Calculated properties

CuMgSe2 (space group R3m), +2% uniaxial strain along [0001] by RPBE -> DOS within ~0.2 eV of E_F 0.712 states/eV per atom, average electron speed at the Fermi level 2.965 10⁵ m/s, E(ε) − E(0) 1.436 meV atom⁻¹, uniaxial tensile stress (negative in compression) 0.963 GPa
hexagonal SnTe (space group P-6m2) by DFT (PBE) -> DOS within ~0.2 eV of E_F 0.386 states/eV per atom, average electron speed at the Fermi level 6.472 10⁵ m/s
rhombohedral TiZrCN (space group R3m) by TPSS -> DOS within ~0.2 eV of E_F 0.306 states/eV per atom, average electron speed at the Fermi level 6.597 10⁵ m/s
tetragonal CoNiSi4 (space group P4/mmm), -1.2% (001) biaxial strain by MS2 -> DOS within ~0.2 eV of E_F 0.174 states/eV per atom
B20 MnGe, +0.75% (001) biaxial strain by DFT (PBE) -> DOS within ~0.2 eV of E_F 0.387 states/eV per atom, spin polarisation of the electronic states near the Fermi level -37.88 %, largest on-site spin moment 2.332 Bohr magnetons [expt.: unstrained MnGe (B20 cubic, P213): ordered moment 1.83 μB (for Mn, 10 K, neutron powder diffraction)]
trigonal MgCu3S2Se2 (space group P3m1) by DFT (PBEsol) -> DOS within ~0.2 eV of E_F 0.790 states/eV per atom
tetragonal ordered ZnS0.4Se0.4Te0.2 (space group I4mm) by DFT (PBEsol) -> DOS within ~0.2 eV of E_F 0.135 states/eV per atom
hexagonal RuTiCN (space group P6_3mc), P = 2 GPa by WC -> DOS within ~0.2 eV of E_F 0.441 states/eV per atom
tetragonal CaFe2As2 (space group I4/mmm), in the CaPd2As2 lattice by RPBE -> DOS within ~0.2 eV of E_F 0.889 states/eV per atom, spin polarisation of the electronic states near the Fermi level -31.06 %, largest on-site spin moment 1.617 Bohr magnetons [expt.: unstrained CaFe2As2 (I4/mmm): ordered moment 0.8 μB (for Fe)]
trigonal GeSn5 (space group P3m1) by DFT (PBE) (remark: doubtful) -> DOS within ~0.2 eV of E_F 0.075 states/eV per atom
PtOTe (space group P3m1) by DFT (LDA) -> DOS within ~0.2 eV of E_F 0.105 states/eV per atom
rhombohedral CuAl (space group R-3m) by DFT (PBE) -> DOS within ~0.2 eV of E_F 0.316 states/eV per atom, ħω_p (directional average) 7.417 eV, bare in-plane plasma frequency ω_p,ab 7.465 eV, Drude plasma energy ħω_p along the c axis 7.321 eV, orientation-averaged ρλ product 9.186 10⁻¹⁶ Ω m², ρ_0λ within the basal plane 9.063 10⁻¹⁶ Ω m²